1. Hf₆CNO (space group P312, No. 149), -1.5% axial strain in the [11̄00] direction: DFT (PBEsol) min. optical phonon freq. at Γ (imag. as negative) 92.97 1/cm
2. Cu₂GeTe₃ (space group Imm2, No. 44): HSE06 hybrid DFT volume per atom 27.1 A^3/atom
3. RhPtB₂ (space group I4̄m2, No. 119): HSE06 hybrid DFT min. optical phonon freq. at Γ (imag. as negative) 121.0 1/cm
4. In4AlAs5 (space group Imm2): DFT (PBEsol) volume per atom 27.0 A^3/atom
5. KLiTe (space group P4/nmm): DFT (PBEsol) a-axis lattice constant 4.775 Å, c 7.646 Å, D_calc 3.308 g/cm³, average nearest-neighbor distance 3.060 Å; vs measured: a = 4.839 Å (Guinier X-ray powder diffraction)
6. Ga₂LaGe₂ (space group I4/mmm, No. 139): BEEF-vdW electronic density of states near the Fermi level (within about 0.2 eV) 0.381 states/eV per atom
7. elpasolite (AlK₂NaF₆): MS-B86bl calculated minimum direct energy gap 7.580 eV
8. AgNb₅ (space group Cmmm, No. 65), +1.5% axial strain in the [100] direction: DFT (PBEsol) (remark: without LO-TO splitting) maximum zone-center phonon frequency (no LO-TO splitting) 228 1/cm
9. ordered Mg₀.₂₅Hg₀.₂₅Zn₀.₅Te (space group I4̄2m, No. 121): DFT (PBEsol) (remark: doubtful) relative permittivity ε_r (electronic contribution, averaged over directions) 9.103, orientation-averaged phonon thermal conductivity at 300 K 2.511 W/m-K, κ_L perpendicular to c at 300 K 2.640 W/m-K, κ_ph ∥ c at 300 K 2.252 W/m-K, average lattice thermal conductivity of the isotopically pure crystal at 300 K 2.541 W/m-K, zero-frequency electronic refractive index (directional average) 3.017
10. Al3PAs2 (space group I-4m2), +1.6% biaxial strain in the (110) plane: r2SCAN meta-GGA volume per atom 22.4 A^3/atom
11. Pt (space group R3̄m, No. 166): SCAN volume per atom 14.9 A^3/atom; vs measured: Pt (Fm-3m): volume 15.08 Å³/atom (diffraction)
12. MoBaSe₄ (space group I4₁/a, No. 88): WC (remark: doubtful: it includes the strain energy of another functional's geometry) enthalpy of formation -0.76 eV atom⁻¹
13. WVS₄ (space group Amm2, No. 38): BEEF-vdW volume per atom 19.4 A^3/atom
14. YIrInGa4 (space group P4/mmm): MS1 (remark: doubtful: it includes the strain energy of another functional's geometry) enthalpy of formation -0.59 eV atom⁻¹
15. PdCaTe (space group F4̄3m, No. 216): B1WC calculated minimum direct energy gap 0.955 eV
16. Pt₄Hf (space group I4/m, No. 87): DFT (PBEsol) (remark: without LO-TO splitting) maximum zone-center phonon frequency (no LO-TO splitting) 150 1/cm
17. B₂Se₂ClF (space group Amm2, No. 38): MGGAC (remark: doubtful) effective mass of electrons 0.72 m0
18. LaGe (space group P2₁/m, No. 11): SevenNet-l3i5 (machine-learned potential) volume per atom 27.2 A^3/atom; vs measured: LaGe (Cmcm): volume 26.46 Å³/atom (diffraction)
19. InSrBa (space group F4̄3m, No. 216): HISS (remark: without LO-TO splitting) maximum zone-center phonon frequency (no LO-TO splitting) 91 1/cm
20. Pb₂ClF₅ (space group I4mm, No. 107): HSE06 hybrid DFT calculated minimum direct energy gap 3.934 eV
21. HfSeTe (space group P3m1, No. 156), 3 GPa: optB88-vdW electronic density of states near the Fermi level (within about 0.2 eV) 0.187 states/eV per atom, mean Fermi velocity ⟨v_F⟩ 3.525 10⁵ m/s
22. ordered Ta₀.₅Nb₀.₅Mo (space group C2/m, No. 12): AM05 electronic density of states near the Fermi level (within about 0.2 eV) 0.669 states/eV per atom, mean Fermi velocity ⟨v_F⟩ 6.736 10⁵ m/s
23. rhombohedral As: PET-OMAD-S (machine-learned potential) bulk modulus B_0 53 GPa; vs measured: bulk modulus 63.1 GPa (298 K)
24. WZrN (space group Imma, No. 74), keeping the TiWN lattice: r2SCAN meta-GGA e-ph coupling constant 0.374, electronic mean free path at T = 300 K 7.834 nm